At the r2SCAN meta-GGA level, rock-salt TiC (space group Fm-3m) shows a volume of 10.2 Å³/atom. In the lab, it shows a volume of 10.13 Å³/atom (diffraction).

At the DFT (PBE) level, CdB2ZrO6 (space group R-3, rhombohedral) (biaxially strained by -1% in the (0001) plane) shows a volume of 11.2 Å³/atom.